r2SCAN meta-GGA predicts that Ni4Cu3 (space group R3) (same cell size and shape as Pt4Cu3) has a frequency of the lowest Γ-point optical mode (negative values denote imaginary frequencies) of 64.82 cm-1.

DFT (PBEsol) gives BAl3P3As (space group Pmm2) a hole eff. mass (directional harmonic avg.) of 0.308 m₀, a G_VRH of 51.13 GPa, a polycrystalline Young's modulus (Hill) of 129.9 GPa, an isotropic Poisson ratio (VRH) of 0.270 and a Vickers hardness H_V from an empirical formula of 7.721 GPa.

r2SCAN meta-GGA gives Ti8Mo2NiPt (space group I4/mmm) ((100) biaxial strain, ε = -1.5%) a DOS near E_F (about ±0.4 eV) of 1.237 states/eV per atom, an E_strained − E_unstrained of 4.550 meV per atom and an average in-plane stress (σ_xx + σ_yy)/2 (tensile > 0) of -3.002 GPa.

HSE06 hybrid DFT predicts that Ti2AgCuGa2 (space group P-6m2) (at 12 gigapascals) has a DOS near E_F (about ±0.2 eV) of 0.553 states/eV per atom.

DFT (PBEsol) predicts that Mg3Ca (space group Fm-3m) has a polycrystalline longitudinal sound velocity of 5.450 km/s, a transverse acoustic velocity v_T in polycrystalline form of 3.064 km/s and a θ_D from elastic constants of 345.0 K.

HISS gives K2AgRhH6 (space group P-3m1) a calculated E_g of 3.61 eV.

PBEsol on HSE06 bands+SOC predicts that chalcopyrite-type ZnSiP2 ((100) biaxial strain, ε = +2%) (remark: doubtful) has a 300 K hole mobility μ_p, avg. over crystal directions of 322.8 cm² V⁻¹ s⁻¹, an in-plane averaged hole mobility μ_h (strained plane, T = 300 K) of 303.8 cm² V⁻¹ s⁻¹ and a μ_p normal to the strained plane at 300 K of 360.8 cm² V⁻¹ s⁻¹. Experimentally, unstrained ZnSiP2 (I-42d) has a hole mobility of 25 cm²/(V s) (295 K).

AM05 predicts that Y2AuGe (space group Amm2) has a DOS near E_F (about ±0.2 eV) of 0.528 states/eV per atom and an average band velocity magnitude at E_F of 3.343 10⁵ m/s.

PET-OMAD-S (machine-learned potential) predicts that LiScPd2 (space group P4/mmm) has a mean atomic volume of 15.2 Å³ per atom.

r2SCAN meta-GGA predicts that K2CdSiTe4 (space group I-42m) (+1.2% [110]/[001] shear strain) has an E_strained − E_unstrained of 0.134 meV per atom and a τ of 0.107 GPa.

SCAN predicts that Ti2NiAu (space group P4mm) (remark: doubtful: it includes the strain energy of another functional's geometry) has a formation energy from the elements of -0.47 eV atom⁻¹.

HSE06 hybrid DFT gives Ti2WIn (space group P4/mmm) an elastic stiffness constant C13 of 104.1 GPa, an elastic stiffness constant C33 of 199.2 GPa, an elastic stiffness constant C44 of 71.49 GPa, an isotropic Poisson ratio (VRH) of 0.291, a polycrystalline longitudinal sound velocity of 5.117 km/s and a transverse acoustic velocity v_T in polycrystalline form of 2.780 km/s.

PET-MAD-S 1.6 (machine-learned potential) gives Ag3Al (space group Cmmm) (same cell size and shape as Zn3Al) a frequency of the lowest Γ-point optical mode (negative values denote imaginary frequencies) of 57.32 cm-1.

rSCAN gives Ca2SSe (space group R-3m) ((0001) biaxial strain, ε = +0.75%) an E_strained − E_unstrained of 0.842 meV per atom and an average in-plane stress (σ_xx + σ_yy)/2 (tensile > 0) of 0.804 GPa.

GFN1-xTB (tight binding) gives W2Mo2S7Se (space group P3m1) (-1.5% biaxial strain in the (0001) plane) (remark: doubtful: it relaxed to a cell whose proportions differ from the given one's by over 8%) a frequency of the lowest Γ-point optical mode (negative values denote imaginary frequencies) of 14.99 cm-1.

HSE06 hybrid DFT gives TlInZnSiTe4 (space group I222) (+1.5% uniaxial strain along [100]) an a of 6.898 Å, a b lattice parameter of 8.475 Å, a cell parameter along the c axis of 8.529 Å, a ρ of 6.149 g/cm³, an average distance from each atom to its closest neighbor of 2.783 Å and a shortest center-to-vertex distance in the Zn coordination polyhedron of 2.704 Å.